Calculated properties

Compound & Space group & Case & Functional & Remark & Result & expt. \\
\hline
BaMgAl & I4/mmm & +2% uniaxial strain along [110], other dimensions held & r²SCAN+SOC & - & density of states within about 0.2 eV of the Fermi level 0.652 states/eV per atom; energy relative to the unstrained cell 2.171 meV/atom; uniaxial stress, positive in tension 1.046 GPa & - \\
K6Au2Se3S & R3 & - & DFT (PBEsol) & - & formation energy -0.94 eV/atom & - \\
lanthanum cobalt hydride LaCoH6 & R-3m & - & GAM & - & theoretical smallest direct gap 1.678 eV & - \\
D022 TaAl3 & I4/mmm & - & HSE06 hybrid DFT & - & volume 15.7 Å³/atom & volume 15.75 Å³/atom (293 K, diffraction) \\
4H-SZn & - & under uniaxial strain of +0.8% in the [0001] direction & r2SCAN meta-GGA & - & mean transverse strain -0.205 % & - \\
AlBN2 & Cm & - & r²SCAN+rVV10 & - & theoretical smallest direct gap 3.363 eV & - \\
hexagonal close-packed Ar & - & P = 2 GPa & r²SCAN+D3(BJ) & - & volume 28.8 Å³/atom & - \\
intermetallic W5Ag & Cmmm & - & r²SCAN+SOC & - & volume 16.2 Å³/atom & - \\
lutetium nickel oxide Lu3Ni2O6 & I4/mmm & in the La3Ni2O6 lattice & r2SCAN meta-GGA & doubtful & spin polarisation near the Fermi level -47.35 %; largest spin moment on one atom 0.706 μB & - \\
silver copper gallium oxide AgCuGa2O4 & P-6m2 & P = 1.5 GPa & r2SCAN meta-GGA & without LO-TO splitting & highest zone-center phonon 749 cm-1 & - \\
hafnium titanium selenide HfTiSe6 & Pm & - & r²SCAN+D3(BJ) & - & lowest optical phonon at the zone centre (negative if imaginary) 36.74 cm⁻¹ & - \\
magnesium cadmium mercury telluride MgCdHg2Te4 & P3m1 & - & DFT (PBEsol) & - & elastic constant C44 10.53 GPa; Poisson's ratio (Hill average) 0.356; longitudinal speed of sound in a polycrystal 2.984 km/s; transverse speed of sound in a polycrystal 1.409 km/s; elastic Debye temperature 145.5 K & - \\
silver gallium selenide AgGaSe2 & R-3m & - & DFT (PBEsol) & - & formation energy -0.29 eV/atom & AgGaSe2 (I-42d): formation enthalpy -239.4 kJ/mol (298 K, EMF) \\
tantalum niobium cobalt germanide Ta3NbCo4Ge4 & P-43m & under uniaxial strain of -0.5% in the [110] direction & HSE06 hybrid DFT & - & theoretical band gap 1.74 eV & - \\
titanium vanadium tungsten nitride TiV2WN4 & P3m1 & - & r2SCAN meta-GGA & - & volume 9.2 Å³/atom & - \\
tungsten vanadium carbide W4VC5 & P-6m2 & - & r2SCAN meta-GGA & - & formation energy -0.23 eV/atom & - \\
strontium calcium iridium germanide SrCaIr4Ge4 & Cmmm & (001) in-plane biaxial strain of +1% & r2SCAN meta-GGA & without LO-TO splitting & highest zone-center phonon 252 cm-1 & - \\
SrHfV2O8 & C2/m & - & r2SCAN meta-GGA & - & shortest distance from O to its first shell of neighbours 1.644 Å; longest distance from O to its first shell of neighbours 1.752 Å & - \\
YInBr6 & C2 & - & rVV10 & - & electron effective mass 0.55 m_e & - \\
ScGaN2 & R-3m & - & DFT (PBEsol) & without LO-TO splitting & highest zone-center phonon 660 cm-1 & - \\
α-B & R-3m & +1.2% biaxial strain in the (0001) plane & r2SCAN meta-GGA & - & strain normal to the (0001) plane -0.150 % & - \\
AlGa2NP2 & I-4m2 & under uniaxial strain of +3% in the [001] direction & PET-OMAD-S+D3(BJ) (machine-learned potential) & - & volume 16.7 Å³/atom & - \\
InSSiTe2 & C2 & - & r²SCAN+D3(BJ) & - & hole mass (harmonic mean over directions) 0.543 m_e; highest zone-centre vibration of the computed cell 529.7 cm⁻¹; energy of mixing from InSiTe3 and InSiS3 in the P-31m structure 14.64 meV/atom & - \\
Ag2GeSe2Te & Imm2 & - & optB88-vdW & - & density of states within about 0.2 eV of the Fermi level 0.081 states/eV per atom & - \\
γ-H4NBr & P4/nmm & - & HSE06+D3 & - & volume 11.2 Å³/atom & volume 11.70 Å³/atom (diffraction) \\
NaCl-type CaTe & - & P = 1.5 GPa & DFT (PBEsol) & without LO-TO splitting & highest zone-center phonon 174 cm-1 & - \\
mercury magnesium zinc selenide Hg3MgZn3Se7 & P1 & - & SOGGA & doubtful: it includes the strain energy of another functional's geometry & energy of mixing from Hg3Zn4Se7 and Hg3Mg4Se7 in the R3 structure 1.804 meV/atom & - \\
Ca3Pt4Zn & I4/mmm & - & PET-OMAD-S (machine-learned potential) & - & bulk modulus 99 GPa & - \\
nickel gallium germanide Ni9Ga2Ge & P-3m1 & - & mBEEF & doubtful: it includes the strain energy of another functional's geometry & formation energy -0.34 eV/atom & - \\
intermetallic Au4AgSn3 & Pmm2 & under uniaxial strain of -2% in the [001] direction & PET-OMat-S (machine-learned potential) & - & lowest optical phonon at the zone centre (negative if imaginary) 27.93 cm⁻¹ & - \\
TiAlSi & P-62m & - & optB88-vdW & - & theoretical band gap 0.00 eV & - \\
La3P2S & Immm & - & r2SCAN meta-GGA & - & lattice constant a 4.251 Å; lattice constant b 6.005 Å; lattice constant c 12.75 Å; density 5.211 g/cm³; mean distance to the nearest neighbour 2.988 Å & - \\